Computed values

formula  space group  system  lab value  functional  remark  theoretical band gap [eV]
NaLuO2  P63/mmc  -  -  B3LYP  -  5.69
rhombohedral AlIn₃N₇Sc₃  R3m  -  -  DD-RSH-CAM  doubtful: the step to a band edge, which was taken from another method's bands, may not hold here  2.04
rhombohedral N₂Ti₃  R3̄c  on the lattice of Zr3N2  -  WC  -  0.00
cubic AgCuMgZr  F4̄3m  -  -  LDA (VWN)  -  0.00
trigonal AlAuBa₂  P3m1  -  -  DFT (r2SCAN)  -  0.00
hexagonal IrRu  P6̄m2  -  -  LDA+SOC  -  0.00
monoclinic HfY₄Zn₆Zr  C2/m  -  -  BEEF-vdW  -  0.00
B2 CoSi  -  +1% uniaxial strain along [001]  -  DFT (LDA)  -  0.00
monoclinic Br₃Ge₄I₅  Cm  -  -  optB88-vdW  -  1.87
orthorhombic Pb₂SSeSnTe  Amm2  -  -  hybrid DFT (HSE06)  -  0.43
Rb2ZnGeTe4  I-42m  -  -  hybrid DFT (HSE06)  -  1.38
monoclinic CrHfN₃Zr  C2  -  -  DFT-PBEsol  -  0.00
ZrAlSe  P4/nmm  on the lattice of ZrGaSe  -  HISS  -  0.00
rhombohedral C₃NbTaTi₂  R3m  on the lattice of TaNbW2C3  -  hybrid DFT (HSE06)  -  0.00
tetragonal As₄Ge₂MgZn  I4̄  -  -  GW (G0W0@r2SCAN)  -  1.27
tetragonal Nb₄Si₄TaTi  P4/m  +1% biaxial strain in the (001) plane, other dimensions held  -  hybrid DFT (HSE06)  -  0.00
PtAl3  Cmcm  -  -  hybrid DFT (HSE06)  -  0.00
monoclinic Mo₂NbTi  Pm  -  -  hybrid DFT (HSE06)  -  0.00
monoclinic FeNbTi₂V₂  C2/m  -4.5% biaxial strain in the (100) plane  -  r2SCAN+rVV10  -  0.00
orthorhombic MoTa₂Ti  Immm  -  -  DFT-PBEsol  -  0.00
skippenite (Bi₂Se₂Te)  R3̄m  +3.6% shear strain between [1-100] and [11-20]  unstrained Bi2Se2Te (alloy, R-3m): band gap = 0.25 eV (ARPES at 10-80 K)  r2SCAN+D3(BJ)  -  0.93
trigonal C₂GeZr  P3m1  on the lattice of ZrSiC2  -  hybrid DFT (HSE06)  -  1.79
tetragonal AlCuTe₂  P4̄m2  -  AlCuTe2 (I-42d): band gap = 2.06 eV (approximate)  hybrid DFT (HSE06)  -  1.64
tetragonal AgInMnZn  P4mm  -  -  HISS  -  0.00